{"formula": "CsCdCl3", "sg": "P63/mmc", "xc": "DD-r2SCANH", "theoretical minimum direct band gap [eV]": 7.016, "experimental value": "CsCdCl3 (hexagonal perovskite, P63/mmc): optical gap = 5.13 eV (nanostructure, diffuse reflectance UV-vis)"}
{"formula": "BaSrBi2S5", "sg": "Cm, No. 8", "xc": "AM05", "m_h* (harmonic average over directions) [m_0]": 0.322, "enthalpy of mixing ΔH_mix from the C2/m end members Ba2Bi2S5 and Sr2Bi2S5 [meV atom⁻¹]": 2.884}
{"formula": "Ca3Mg2Cu2P4", "sg": "P-3m1, No. 164", "xc": "r²SCAN", "m_h* (harmonic average over directions) [m_0]": 0.223, "VRH shear modulus G [GPa]": 51.22, "Young's modulus (Voigt–Reuss–Hill average) [GPa]": 123.8, "c11 [GPa]": 160.0, "c12 [GPa]": 45.17}
{"formula": "GeSi2", "sg": "I-4m2, No. 119", "case": "biaxially strained by -1% in the (001) plane", "xc": "GFN1-xTB (tight binding)", "volume [Å3/atom]": 22.5}